Q: What does r²SCAN give for rhombohedral Sc4PdNi3 [No. 166]?
A: The lattice parameter a is 4.513 Å, the lattice constant c is 22.11 Å, the density is 5.906 g/cc and the ⟨dNN⟩ is 2.710 Å.

Q: What does rev-vdW-DF2 give for tetragonal TaPd6Bi [No. 123]?
A: The lowest ω_opt(Γ) (< 0 if imaginary) is 52.12 cm^-1.

Q: What does PET-MAD-S 1.6+D3(BJ) (machine-learned potential) give for trigonal In7GaSe4S4 [No. 156]?
A: The elastic modulus C44 is 9.80 GPa and the polycrystalline Poisson's ratio ν (Hill average) is 0.276.

Q: What does GW (G0W0 from r2SCAN) give for rhombohedral SiI3 [No. 148]?
A: The computed electronic band gap is 5.14 eV.

Q: What does GGA-PBEsol give for rhombohedral BeCd3TeSe3 [No. 160]?
A: The effective mass of electrons is 0.10 mₑ.

Task: estimate the r²SCAN result for NbVRu4Zn2 [P4/mmm].
Answer: mean atomic volume 14.0 Å³ per atom

Task: estimate the DFT-LDA result for trigonal ScAl6GaN8 [No. 156].
Answer: ΔHf -1.57 eV atom⁻¹

Task: estimate the SevenNet-0 (machine-learned potential) result for orthorhombic Ca4N2Se [No. 63] (at 20 GPa).
Answer: mean atomic volume 16.0 Å³ per atom

Q: What does optB88-vdW give for TiPdSi [P63mc]?
A: The mean atomic volume is 15.4 Å³ per atom.

Experiment gives unstrained Sr2Zn2As3 (C2/m) a volume of 23.86 Å³/atom (173 K, diffraction).
Q: What does GGA-PBEsol give for monoclinic Sr2Zn2As3 [No. 12] (-2.4% biaxial strain in the (001) plane)?
A: The mean atomic volume is 22.6 Å³ per atom.

Task: estimate the PET-OMat-S (machine-learned potential) result for tetragonal WAlGe [No. 107].
Answer: elastic modulus C44 143.8 GPa and polycrystalline Poisson's ratio ν (Hill average) 0.285

Task: estimate the rev-vdW-DF2 result for TiSnPtS6 [R3] (-1% biaxial strain in the (0001) plane).
Answer: direction-averaged hole mass mh (harmonic mean) 1.131 mₑ, strain energy Es 1.830 meV per atom and average in-plane stress (σxx + σyy)/2 (tensile > 0) -1.344 GPa